When AlSb (F-43m) is measured, the band gap is 1.6 eV. With RS-DDH, we obtain for zinc-blende AlSb a calculated widest gap near the Fermi level of 1.751 eV and a calculated gap between filled and empty levels of 1.751 eV. Calculations on ordered In<sub>0.5</sub>Ga<sub>1.5</sub>NAs (space group Cm) with HSE03 yield a density of states within about 0.2 eV of the Fermi level of 0.142 states/eV per atom. Calculations on the (101) surface of CdS (space group P42/mnm) (10.7 Å film) with r2SCAN yield a surface energy of 0.46 J/m2. With PBEsol, we obtain for PbCuF4 (space group C2/m) a shortest distance between two atoms of 1.891 Å. With r2SCAN, we obtain for CuSbSnS<sub>4</sub> (space group Imma) a density of states within about 0.4 eV of the Fermi level of 0.220 states/eV per atom. Calculations on a slab model of the (001) surface of ScTiIr (thickness t ≈ 8 Å (ordered-cell indices), La substitution at the outermost Sc sites) with EV93 yield a density of states within about 0.2 eV of the Fermi level of 0.963 states/eV per atom, a spin polarisation near the Fermi level of -1.04 % and a largest spin moment on one atom of 0.452 μB. Calculations on a neutral tungsten-on-zinc antisite (W<sub>Zn</sub>) in W<sub>2</sub>Ir<sub>3</sub>Zn (space group P4/mmm) (pure-element reservoirs, 24-atom supercell) with PBEsol (remark: doubtful) yield a defect formation energy of 0.81 eV. Calculations on a Sc<sub>4</sub>Ru<sub>3</sub>Co(100) slab (space group I4/mmm) (4.4-Å-thick slab) with PBEsol yield a net moment of 0.23 μB/atom. With PBEsol, we obtain for the (0001) surface of SnTe2 (space group P-3m1) (11.4 Å film) a mean distance to the nearest neighbour of 2.987 Å, a distance between the film's outermost nuclei of 8.881 Å and a shortest distance between two atoms of 2.966 Å. With LDA, we obtain for an antimony substitutional on tellurium (Sb<sub>Te</sub>) (site 1 of 4) in ordered GeS<sub>0.25</sub>Te<sub>0.75</sub> (space group Cm) (1 in every 12 substituted) a substitution energy of 0.65 eV. Calculations on a neutral aluminum-on-indium antisite (Al<sub>In</sub>) in ordered In<sub>0.25</sub>Al<sub>0.75</sub>N (space group Amm2) (pure-element reservoirs, 32-atom supercell) with r2SCAN yield a defect formation energy of -3.63 eV. Calculations on a tetragonal YNbO<sub>4</sub>(001) slab (space group I4<sub>1</sub>/a) (8.2-Å-thick slab) with HSE06 yield an electron affinity of 2.94 eV. With PBEsol, we obtain for a SrLaIr<sub>2</sub>Ge<sub>4</sub>(010) slab (space group Amm2) (8.8-Å-thick slab) a work function of 3.66 eV. Calculations on the (010) surface of Mg2GeSiO6 (space group P21/c) (7.6 Å film) with r2SCAN+rVV10 yield a calculated band gap of 3.25 eV. Calculations on CaMgLaAg (space group P4mm) with PET-MAD-S 1.6 (machine-learned potential) yield a shear modulus (Hill average) of 13.95 GPa, a Young's modulus (Hill average) of 36.78 GPa, an elastic constant C11 of 42.91 GPa, an elastic constant C12 of 25.53 GPa, an elastic constant C13 of 31.35 GPa and an elastic constant C33 of 42.77 GPa. With PBEsol, we obtain for an YbNiAl(10-10) slab (space group P-62m) (11.4-Å-thick slab) a work function of 2.95 eV. Calculations on a neutral carbon-site vacancy (V<sub>C</sub>) in Y<sub>2</sub>SnC (space group R-3m) (pure-element reservoirs, 28-atom supercell) with MACE-MPA-0 (machine-learned potential) yield a defect formation energy of 1.03 eV. Calculations on Mg<sub>8</sub>AuAl<sub>2</sub> (space group Immm) with r2SCAN yield a density of states within about 0.4 eV of the Fermi level of 0.321 states/eV per atom. Calculations on a neutral zinc-site vacancy (V<sub>Zn</sub>) in LaZnSbO (space group R-3m) (pure-element reservoirs, 32-atom supercell) with HSE06 (remark: doubtful: it includes the strain energy of another functional's geometry) yield a defect formation energy of 1.26 eV. Calculations on a boron substitutional on nitrogen (B<sub>N</sub>) (next to 3 Mo and 3 Ru) in TiMo<sub>2</sub>RuN<sub>4</sub> (space group P-3m1) (1 in every 16 substituted) with HSE06 yield a density of states within about 0.4 eV of the Fermi level of 0.369 states/eV per atom. With r2SCAN+rVV10, we obtain for a manganese substitutional on palladium (Mn<sub>Pd</sub>) (site 2 of 4) in Pd<sub>9</sub>Ni<sub>2</sub>Te (space group P4/mmm) (1 in every 18 substituted) (remark: doubtful: it includes the strain energy of another functional's geometry) a substitution energy of -1.52 eV. Calculations on a slab model of the (001) surface of IrGeSe (~14 Å thick, indexed on the ordered crystal's axes) with HSE06 yield a work function of 4.74 eV. Calculations on Sr<sub>4</sub>Ca<sub>2</sub>SSe<sub>3</sub>Te<sub>2</sub> (space group C2/m) with SevenNet-0 (machine-learned potential) yield an energy of formation of -1.91 eV/atom. With r2SCAN, we obtain for an Y<sub>2</sub>PdCuAl<sub>4</sub>(010) slab (space group Amm2) (10.6-Å-thick slab) a mean distance to the nearest neighbour of 2.631 Å, a distance between the film's outermost nuclei of 8.556 Å and a shortest distance between two atoms of 2.502 Å. With AM05, we obtain for a Sc<sub>2</sub>RuIn(110) slab (space group P4/mmm) (6.9-Å-thick slab) a calculated band gap of 0.00 eV. Calculations on a Mo<sub>4</sub>GaGeC<sub>2</sub>(11-20) slab (space group P-6m2) (6.2-Å-thick slab) with HSE06 yield a calculated band gap of 0.00 eV. With SevenNet-0 (machine-learned potential), we obtain for an YPd<sub>2</sub>Sb(10-10) slab (space group P6<sub>3</sub>/mmc) (11.7-Å-thick slab) a surface energy of 1.16 J/m2. With HSE06, we obtain for an aluminum substitutional on indium (Al<sub>In</sub>) in YCo<sub>2</sub>In (space group Pmma) (1 in every 8 substituted) (remark: doubtful: it includes the strain energy of another functional's geometry) a substitution energy of 0.09 eV. With r2SCAN, we obtain for a neutral zirconium-site vacancy (V<sub>Zr</sub>) (site 2 of 3) in Zr<sub>5</sub>S<sub>8</sub> (space group C2/m) (26-atom supercell, Zr-rich conditions) a defect formation energy of 3.77 eV. Calculations on a neutral aluminum-on-indium antisite (Al<sub>In</sub>) in ordered In<sub>0.25</sub>Ga<sub>0.5</sub>Al<sub>0.25</sub>As (space group Pmm2) (32-atom simulation cell) with r2SCAN yield a calculated widest gap near the Fermi level of 1.023 eV and a calculated gap between filled and empty levels of 1.023 eV. With PBEsol, we obtain for a neutral Sb vacancy in a sheet of SiSbSe3 (30-atom cell, from the pure elements) (remark: doubtful) a defect formation energy of 2.06 eV. With HSE06, we obtain for a neutral phosphorus-on-antimony antisite (P<sub>Sb</sub>) (site 1 of 3) in Ga<sub>6</sub>PAs<sub>2</sub>Sb<sub>3</sub> (space group Cm) (pure-element reservoirs, 36-atom supercell) (remark: doubtful: it includes the strain energy of another functional's geometry) a defect formation energy of -0.43 eV.